{"formula": "NaLiMn4O8", "sg": "Pmmn, #59", "xc": "PBE+U", "cell volume per atom [Å³/atom]": 12}
{"formula": "HgZnTe2", "sg": "P-4m2, #115", "xc": "DFT-LDA", "cell volume per atom [Å³/atom]": 30}
{"formula": "PCoS3", "sg": "P4mm", "xc": "rev-vdW-DF2", "cell volume per atom [Å³/atom]": 18}
{"formula": "tetragonal zirconium oxide sulfide", "xc": "PET-OMat-S (machine-learned potential)", "cell volume per atom [Å³/atom]": 14, "lab value": "ZrOS (P213): volume 15.40 Å³/atom (diffraction)"}
{"formula": "Ge3P4", "sg": "P6_3/m, #176", "xc": "PET-MAD-S 1.6 (machine-learned potential)", "cell volume per atom [Å³/atom]": 24}
{"formula": "IrNiCu2", "sg": "Pmm2, #25", "xc": "MACE-MPA-0 (machine-learned potential)", "cell volume per atom [Å³/atom]": 12}
{"formula": "ScCu2", "sg": "I4/mmm, #139", "xc": "DFT (PBEsol)", "cell volume per atom [Å³/atom]": 15}
{"formula": "Li2TiO3 (lithium metatitanate)", "sg": "C2/m, #12", "case": "C2/m order with 50% unlike pairs", "xc": "rigid-ion Morse (force field)", "cell volume per atom [Å³/atom]": 9, "lab value": "Li2TiO3 (C2/c): volume 8.86 Å³/atom (diffraction)"}
{"formula": "Sb2S3 (antimony(III) sulfide)", "sg": "R-3m, #166", "xc": "PBE+D3(BJ)", "cell volume per atom [Å³/atom]": 24, "lab value": "Sb2S3 (Pnma): volume 24.16 Å³/atom (diffraction)"}
{"formula": "SrPbTi2O6", "sg": "P4/mmm, #123", "case": "+1% biaxial strain in the (001) plane", "xc": "r2SCAN meta-GGA", "cell volume per atom [Å³/atom]": 12}
{"formula": "WNb4C5", "sg": "R-3m", "xc": "DFT (PBE)", "cell volume per atom [Å³/atom]": 11}
{"formula": "Janus SnSSe", "sg": "P3m1, #156", "case": "+1% biaxial strain in the (0001) plane", "xc": "PET-OMAD-S+D3(BJ) (machine-learned potential)", "cell volume per atom [Å³/atom]": 22}
{"formula": "A15 Nb3Sb", "case": "+2% biaxial strain in the (111) plane", "xc": "r2SCAN meta-GGA", "cell volume per atom [Å³/atom]": 19, "lab value": "unstrained Nb3Sb (Pm-3n): volume 18.19 Å³/atom (diffraction)"}
{"formula": "TaNb2C3", "sg": "Cmmm, #65", "xc": "DFT (PBEsol)", "cell volume per atom [Å³/atom]": 11}
{"formula": "B3NP2", "sg": "P3m1, #156", "case": "+0.75% uniaxial strain along [11-20]", "xc": "DFT (PBE)", "cell volume per atom [Å³/atom]": 10}
{"formula": "NbCoCu", "sg": "Imma, #74", "xc": "DFT (PBEsol)", "cell volume per atom [Å³/atom]": 13}